Simulation summary

* KNaZnS<sub>2</sub> (C2/c, #15): SevenNet-0 (machine-learned potential) enthalpy of formation -1.0 eV per atom
* Pt<sub>4</sub>CuAl<sub>3</sub> (P4/mmm, #123), on the lattice of Ni4CuAl3: GGA-PBEsol near-Fermi-level density of states (DOS, window half-width ≈ 0.2 eV) 0.341 states/eV per atom
* K<sub>2</sub>MgBr<sub>2</sub>I<sub>2</sub> (I4/mmm, #139): SevenNet-0 (machine-learned potential) single-crystal elastic constant C44 1.60 GPa, ω<sub>max</sub>(Γ) of the simulation cell 186.2 cm⁻¹, ν<sub>H</sub> 0.378, aggregate compressional wave velocity V<sub>P</sub> 2.684 km s⁻¹, S-wave velocity of the polycrystalline material 1.188 km s⁻¹, θ<sub>D</sub> from elastic constants 120.2 K
* Al2STe2 (Imm2), on the lattice of Ga2STe2: HSE calculated minimum vertical band gap 3.424 eV
* VPd<sub>2</sub>Pt (P4/mmm, #123): HISS single-crystal elastic constant C13 152.3 GPa, single-crystal elastic constant C33 275.1 GPa, single-crystal elastic constant C44 111.8 GPa, maximum spin magnetic moment on a single atom 1.917 μB, ν<sub>H</sub> 0.317, aggregate compressional wave velocity V<sub>P</sub> 4.828 km s⁻¹
* RbSiH<sub>2</sub> (C2, #5): HSE calculated minimum vertical band gap 2.983 eV, m<sub>h</sub>* (harmonic average over directions) 2.112 m0, arithmetic mean of the Voigt and Reuss shear moduli 3.48 GPa, VRH Young's modulus 9.28 GPa, ν<sub>H</sub> 0.334, aggregate compressional wave velocity V<sub>P</sub> 2.679 km s⁻¹
* Sn2PtS4Se2 (C2/m), -1% biaxial strain in the (100) plane: r2SCAN+D3(BJ) volume 23 A^3/atom
* BaSrSn4As4 (P2/m): r2SCAN+rVV10 density 5.856 g cm⁻³, average nearest-neighbor distance ⟨d<sub>NN</sub>⟩ 2.870 angstrom, a-axis length 7.367 angstrom, unit cell dimension b 4.259 angstrom, lattice constant c 9.358 angstrom, β angle of the conventional unit cell 105.1 degrees
* HfPtZnCu (I-4m2): r²SCAN enthalpy of formation -0.5 eV per atom
* strontium pernitride (SrN<sub>2</sub>) (C2/c, #15): PET-MAD-S 1.6 (machine-learned potential) softest optical mode frequency at q = 0 (negative if unstable) 103.3 cm⁻¹
* Ca<sub>2</sub>Ni<sub>3</sub> (P-3m1, #164): r²SCAN (remark: without LO-TO splitting) highest Γ-point phonon frequency 290 cm⁻¹
* delafossite ScCuO<sub>2</sub> (R-3m, #166), +1.5% biaxial strain in the (11-20) plane: WC calculated minimum vertical band gap 2.206 eV [measured: unstrained ScCuO2 (3-layer polytype, R-3m): optical gap = 3.88 eV (powder, UV-vis absorption spectra)]
* alpha-tungstic oxide (P4/nmm, #129), +4.5% shear strain between [001] and [110]: PET-OMat-S (machine-learned potential) strain energy 6.632 meV per atom, shear stress 3.129 GPa
* Hf2Zr2CN3 (Pmm2), on the lattice of Hf2Ti2CN3: rVV10 near-Fermi-level density of states (DOS, window half-width ≈ 0.2 eV) 0.277 states/eV per atom
* ScZrPSe (R3m, #160): r²SCAN (remark: doubtful) electron-phonon resistivity at 300 K 49 uOhm cm
* Nb3Te2 (I4/mmm), -1% biaxial strain in the (001) plane: LDA (VWN) calculated VBM–CBM gap 0.0 eV
* CsKTlTaSe4 (I222): GGA-PBEsol (remark: doubtful) m<sub>h</sub>* (harmonic average over directions) 1.079 m0
* Mg<sub>6</sub>Zn<sub>2</sub>N (P4/mmm, #123): GGA-PBEsol (remark: without LO-TO splitting) highest Γ-point phonon frequency 504 cm⁻¹
* LaTlS<sub>2</sub> (R3m, #160): r²SCAN volume 30 A^3/atom
* ordered PbMgS<sub>1.5</sub>Se<sub>0.5</sub> (Pmm2, #25): r²SCAN enthalpy of formation -1.0 eV per atom
* PtCdAgZn (P4mm): PET-MAD-S 1.6 (machine-learned potential) softest optical mode frequency at q = 0 (negative if unstable) 59.31 cm⁻¹
* RbNaSe (P4/nmm, #129): PET-OMat-S (machine-learned potential) enthalpy of formation -1.1 eV per atom
* HgRhF<sub>6</sub> (R-3, #148): r²SCAN maximum spin magnetic moment on a single atom 0.643 μB
* ordered MgSe<sub>0.5</sub>Te<sub>0.5</sub> (R-3m, #166), -0.8% biaxial strain in the (0001) plane: GGA-PBEsol volume 23 A^3/atom
* Pt<sub>6</sub>AuSb (Fm-3m, #225): GGA-PBEsol bulk modulus B<sub>0</sub> 239 GPa
* Fr2KScI6 (Fm-3m, no. 225): r²SCAN density 4.444 g cm⁻³, average nearest-neighbor distance ⟨d<sub>NN</sub>⟩ 3.235 angstrom, a-axis length 12.45 angstrom, avg. NN distance at the Sc site (6 neighbors) 2.885 angstrom
* ScAlN2 (R-3m), -2.4% uniaxial strain along [11-20]: SCAN+rVV10 calculated minimum vertical band gap 2.918 eV
* Sr<sub>2</sub>CaO<sub>3</sub> (P-3m1, #164), -1% biaxial strain in the (0001) plane: r²SCAN softest optical mode frequency at q = 0 (negative if unstable) 102.3 cm⁻¹, lattice thermal conductivity (κ<sub>xx</sub> + κ<sub>yy</sub> + κ<sub>zz</sub>)/3 at room temperature 9.601 W/(m K), lattice contribution to the thermal conductivity normal to the c axis at room temperature 9.737 W/(m K), phonon thermal conductivity along the c-axis at room temperature 9.327 W/(m K), average κ<sub>L</sub> at room temperature (isotopically pure) 9.644 W/(m K)
* Nb<sub>4</sub>Ru<sub>3</sub>Al (P4/mmm, #123): HSE near-Fermi-level density of states (DOS, window half-width ≈ 0.2 eV) 0.536 states/eV per atom
* Ba<sub>3</sub>Sn<sub>2</sub>O<sub>7</sub> (Cmmm, #65), +2% biaxial strain in the (001) plane, other dimensions held: DD-RSH-CAM calculated VBM–CBM gap 4.6 eV
* W<sub>2</sub>MoCr (Fm-3m, #225), on the lattice of V2MoCr: GGA-PBEsol near-Fermi-level density of states (DOS, window half-width ≈ 0.2 eV) 0.486 states/eV per atom, average v<sub>F</sub> 4.192 10⁵ m/s, maximum spin magnetic moment on a single atom 0.000 μB
* strontium tin oxide (SrSnO<sub>3</sub>) (C2/m, #12): rev-vdW-DF2 calculated VBM–CBM gap 2.1 eV [measured: SrSnO3 (Pnma): optical gap = 3.88 eV (298 K, direct allowed transition, undoped, UV-visible absorption)]